PBE+D3 predicts that rhombohedral MgZnO2 (No. 166) (remark: doubtful) has a lowest optical phonon frequency at Γ (imaginary shown as negative) of 178.7 cm^-1. SevenNet-l3i5 (machine-learned potential) predicts that monoclinic TiNb2TaO8 (No. 6) has a lowest optical phonon frequency at Γ (imaginary shown as negative) of 72.67 cm^-1. SevenNet-l3i5+D3(BJ) (machine-learned potential) predicts that trigonal ScLuO3 (No. 156) has a lowest optical phonon frequency at Γ (imaginary shown as negative) of 144.0 cm^-1. PBEsol gives Pt2Si (I4/mmm) (+0.5% biaxial strain in the (001) plane) a lowest optical phonon frequency at Γ (imaginary shown as negative) of 140.4 cm^-1. MACE-MPA-0+D3(BJ) (machine-learned potential) gives triclinic TaNbS5 (No. 1) a lowest optical phonon frequency at Γ (imaginary shown as negative) of 47.08 cm^-1. MACE-MPA-0 (machine-learned potential) predicts that monoclinic ZrGeSiO6 (No. 3) has a lowest optical phonon frequency at Γ (imaginary shown as negative) of -85.35 cm^-1. GFN1-xTB (tight binding) gives hcp Rh (No. 194) a lowest optical phonon frequency at Γ (imaginary shown as negative) of 90.45 cm^-1. SevenNet-0 (machine-learned potential) predicts that Sc3C2Br (P-3m1) (on the lattice of Sc3C2Cl) has a lowest optical phonon frequency at Γ (imaginary shown as negative) of 110.6 cm^-1. r²SCAN gives tetragonal CoAgAl2 (No. 123) a lowest optical phonon frequency at Γ (imaginary shown as negative) of 91.92 cm^-1. MACE-MPA-0 (machine-learned potential) gives half-Heusler ZrCoBi (-1% uniaxial strain along [001]) a lowest optical phonon frequency at Γ (imaginary shown as negative) of 181.6 cm^-1. AM05 gives Sc2InGaSe6 (P-3m1) a lowest optical phonon frequency at Γ (imaginary shown as negative) of 30.30 cm^-1. PBE predicts that monoclinic HfZrO4 (No. 12) has a lowest optical phonon frequency at Γ (imaginary shown as negative) of 67.63 cm^-1. PBEsol gives RbKAl2Br8 (Cmmm) a lowest optical phonon frequency at Γ (imaginary shown as negative) of -39.35 cm^-1, an orientationally averaged electronic relative permittivity εr,∞ of 3.580 and a n_avg (long-wavelength limit, mean over directions) of 1.892. PBE predicts that cubic BaSnN3 (No. 221) (at 3 GPa) has a lowest optical phonon frequency at Γ (imaginary shown as negative) of 119.7 cm^-1. SevenNet-0 (machine-learned potential) predicts that MgCdSi (I-4m2) has a lowest optical phonon frequency at Γ (imaginary shown as negative) of 66.50 cm^-1. r²SCAN gives 4H-Ge a lowest optical phonon frequency at Γ (imaginary shown as negative) of 51.52 cm^-1. MACE-MPA-0 (machine-learned potential) gives orthorhombic NbTaAl6 (No. 65) a lowest optical phonon frequency at Γ (imaginary shown as negative) of 128.0 cm^-1. PBEsol predicts that tetragonal ScPO4 (No. 82) has a lowest optical phonon frequency at Γ (imaginary shown as negative) of 14.80 cm^-1, an orientationally averaged electronic relative permittivity εr,∞ of 2.290, a n_avg (long-wavelength limit, mean over directions) of 1.513 and a double refraction (ne − no) of 0.000. PBE gives 3C-SiC (F-43m) (+3% uniaxial strain along [110], other dimensions held) a lowest optical phonon frequency at Γ (imaginary shown as negative) of 728.5 cm^-1, an orientationally averaged electronic relative permittivity εr,∞ of 7.108 and a n_avg (long-wavelength limit, mean over directions) of 2.666. Experiment gives unstrained SiC (3C, F-43m) an electronic permittivity of 6.38 (infrared transmission). Experiment gives unstrained SiC (F-43m) a refractive index of 2.55 (300 K). PET-OMAD-S (machine-learned potential) gives cubic Ba2ZnTeO6 (No. 225) (+2% biaxial strain in the (001) plane, other dimensions held) a lowest optical phonon frequency at Γ (imaginary shown as negative) of 32.05 cm^-1. PBE gives NaGe2N3 (Cmc21) (-2.25% uniaxial strain along [010]) a lowest optical phonon frequency at Γ (imaginary shown as negative) of 144.7 cm^-1, an orientationally averaged electronic relative permittivity εr,∞ of 5.142 and a n_avg (long-wavelength limit, mean over directions) of 2.268. SevenNet-0 (machine-learned potential) gives orthorhombic Nb4CAs3 (No. 47) a lowest optical phonon frequency at Γ (imaginary shown as negative) of -261.6 cm^-1. SevenNet-l3i5 (machine-learned potential) gives cubic MgZnIn4O8 (No. 216) a lowest optical phonon frequency at Γ (imaginary shown as negative) of 77.78 cm^-1. PET-OMAD-S (machine-learned potential) predicts that monoclinic Al3GaO6 (No. 8) has a lowest optical phonon frequency at Γ (imaginary shown as negative) of 156.7 cm^-1.